{"formula": "KLiTa2O6", "sg": "R3", "case": "Ba_K, substituted fraction x = 1/4", "xc": "SevenNet-0 (machine-learned potential)", "ΔE_sub [eV]": -1.74}
{"formula": "WMoS4", "sg": "Pm", "case": "sheet, 2 layers", "xc": "MACE-MPA-0+D3(BJ) (machine-learned potential)", "cleavage energy [J/m²]": 0.51}
{"formula": "TaGe2 (tantalum digermanide)", "sg": "P6222", "case": "(0001) facet, 13.6 Å thick", "xc": "GGA-PBE", "γ_surf [J/m²]": 1.71}
{"formula": "CdTiO3 (cadmium metatitanate)", "sg": "R3c", "xc": "GGA-PBEsol", "cell volume per atom [Å³/atom]": 11.2, "experimental value": "CdTiO3 (Pna21): volume 11.03 Å³/atom (diffraction)"}
{"formula": "spinel CuCr2Se4", "xc": "r²SCAN", "mean density of states in a window of roughly ±0.4 eV centred on E_F [states/eV per atom]": 0.290, "spin polarisation of the electronic states near the Fermi level [%]": 51.77, "max. atomic spin moment m_s [μB]": 2.733, "experimental value": "ordered moment 2.3179 μB (spinel, for Cr, 298 K, B site)"}
{"formula": "HfMoN2(11-20) slab", "sg": "P-6m2", "case": "3.6 Å thick", "xc": "AM05", "work function φ [eV]": 2.79}
{"formula": "BiSbSe3", "sg": "R3m", "case": "2D form, 3 layers thick", "xc": "PBEsol+D3(BJ)", "cleavage energy [J/m²]": 0.71}
{"formula": "Ag2BiO3", "sg": "Pc", "case": "Hg_Ag (site 1 of 4), substituted fraction x = 1/8", "xc": "GGA-PBEsol", "remark": "doubtful", "average of the 2 shortest interatomic distances from the doping site [Å]": 2.038}
{"formula": "2H-carborundum", "sg": "P63mc", "case": "neutral C_Si, -0.75% biaxial (0001) strain, 48-atom supercell, Si-rich conditions", "xc": "r²SCAN", "remark": "doubtful", "formation enthalpy [eV]": 4.33}
{"formula": "InAs (indium monoarsenide)", "case": "(110) facet, 10.9 Å thick", "xc": "r²SCAN", "electron affinity (EA) [eV]": 4.25, "experimental value": "electron affinity 4.9 eV (single crystal, (110) face, photoelectric threshold minus gap)"}
{"formula": "As2Se3 (diarsenic triselenide)", "case": "2D form", "xc": "GGA-PBE", "ionization potential (IP) [eV]": 5.09}
{"formula": "Hf8C5", "sg": "R-3m", "case": "Zr_Hf (3-fold site), 12.5% Zr doping", "xc": "optB88-vdW", "mean density of states in a window of roughly ±0.4 eV centred on E_F [states/eV per atom]": 0.423}
{"formula": "MoPt2(001) slab", "sg": "Immm", "case": "16.5 Å thick", "xc": "GGA-PBEsol", "γ_surf [J/m²]": 2.68}
{"formula": "Al4P3As(11-20) slab", "sg": "R3m", "case": "5.9 Å thick", "xc": "PBE+D3", "remark": "doubtful: it includes the strain energy of another functional's geometry", "γ_surf [J/m²]": 1.09}
{"formula": "GeSi5C6", "sg": "P3m1", "case": "B substituting for C (site 5 of 6), 1 in 24", "xc": "GGA-PBE", "remark": "doubtful: it includes the strain energy of another functional's geometry", "ΔE_sub [eV]": 1.93}
{"formula": "NbTa2VSe8", "sg": "P-1", "xc": "GGA-PBEsol", "remark": "not the ground state", "cell volume per atom [Å³/atom]": 20.7}
{"formula": "MoFe3", "sg": "P63/mmc", "case": "neutral Vac_Mo, calculated in a cell of 24 atoms", "xc": "r²SCAN", "remark": "doubtful", "mean density of states in a window of roughly ±0.4 eV centred on E_F [states/eV per atom]": 0.986, "spin polarisation of the electronic states near the Fermi level [%]": -57.47, "net spin magnetisation per cell [μB]": 29.69, "max. atomic spin moment m_s [μB]": 2.243}
{"formula": "W2Re2S4TeSe3", "sg": "Pm", "xc": "GGA-PBE", "remark": "doubtful: it includes the strain energy of another functional's geometry", "ΔE_mix vs. Pm WReS2Se2 and Pm WReS2Te2 [meV/atom]": -0.926}
{"formula": "PbSnSeS", "sg": "C2", "xc": "DFT-LDA", "max. Γ phonon freq. (computed cell) [cm-1]": 198.5}
{"formula": "CrNi3(100) slab", "sg": "I4/mmm", "case": "6.9 Å thick", "xc": "GGA-PBEsol", "remark": "not the ground state", "average distance from each atom to its closest neighbor [Å]": 2.391, "separation of the film's two opposite outermost atomic planes [Å]": 5.215, "shortest interatomic distance d_min [Å]": 2.357}
{"formula": "InGaAsBi", "sg": "R3m", "xc": "PET-OMat-S+D3(BJ) (machine-learned potential)", "remark": "without LO-TO splitting", "highest Γ-point phonon frequency [cm-1]": 235}
{"formula": "Ni4GeSi", "case": "film with its surfaces parallel to the (010) planes, slab thickness of about 10 Å, indexed in the ordered cell, Ge atoms nearest the surface replaced with Sn", "xc": "DFT-LDA", "calculated band gap E_g [eV]": 0.00}
{"formula": "Ge3Si3C2", "sg": "P3m1", "case": "neutral C vacancy (next to 1 Ge and 3 Si), 32-atom cell", "xc": "r²SCAN", "mean density of states in a window of roughly ±0.4 eV centred on E_F [states/eV per atom]": 0.170}
{"formula": "MgZn2-type ZrRu2(10-10) slab", "case": "13.3 Å thick", "xc": "r²SCAN", "remark": "doubtful: it includes the strain energy of another functional's geometry", "γ_surf [J/m²]": 2.62}